Simulation summary

As measured, IRb (NaCl structure, Fm-3m) at ambient pressure has a band gap of 6.3 eV. hybrid DFT (HSE06) gives rock salt IRb in No. 225 (at 2 GPa) a theoretical bandgap energy of 5.35 eV. In experiments on PtSb (P63/mmc), the band gap is 0 eV (B8_1, a metal, no gap). DFT (r2SCAN) predicts that NiAs-type PtSb in P63/mmc has a theoretical bandgap energy of 0.00 eV. HSE06@PBE predicts that rhombohedral As2BGa in No. 160 (remark: doubtful: the step to a band edge, which was taken from another method's bands, may not hold here) has a theoretical bandgap energy of 0.99 eV. DFT (PBEsol) gives trigonal Cd2HgS3 in No. 156 a theoretical bandgap energy of 0.32 eV. When CuI (F-43m) is measured, the band gap is 3.12 eV (γ, cubic, direct, at low temperature). DFT (PBEsol) gives zinc blende CuI a theoretical bandgap energy of 1.17 eV. When CaCuO2 (P4/mmm) at ambient pressure is measured, the band gap is 1.5 eV. DFT (PBE) predicts that infinite-layer CaCuO2 (at 20 GPa) has a theoretical bandgap energy of 0.00 eV. In the lab, O2Si (P42/mnm) at ambient pressure shows an optical gap of 8.75 eV (single crystal, 290 K, optical absorption threshold). GW (G0W0@PBE) gives rutile-type O2Si (at 7.5 GPa) a theoretical bandgap energy of 8.38 eV. DFT (PBEsol) gives cubic Cl6Cs2Ge in No. 225 a theoretical bandgap energy of 2.18 eV. DFT (PBEsol) gives orthorhombic MoTaW2 in No. 47 a theoretical bandgap energy of 0.00 eV. In experiments on Al0.5In0.5N (alloy, wurtzite, P63mc), the optical gap is 2.56 eV (film, sputtered on sapphire, degenerate n-type 10^20-10^21 cm-3, Burstein-Moss shifted). GW (G0W0@PBEsol) gives InAlN2 in P3m1 (-1.2% biaxial strain in the (10-10) plane) a theoretical bandgap energy of 1.94 eV. Experiment gives unstrained AlP (F-43m) a band gap of 2.45 eV (300 K, indirect absorption edge). hybrid DFT (HSE06) predicts that zinc blende AlP in No. 216 (-4.5% (001) biaxial strain, out-of-plane dimension fixed) has a theoretical bandgap energy of 1.95 eV. DFT (r2SCAN) gives cubic F6K2NaRh in No. 225 a theoretical bandgap energy of 2.61 eV.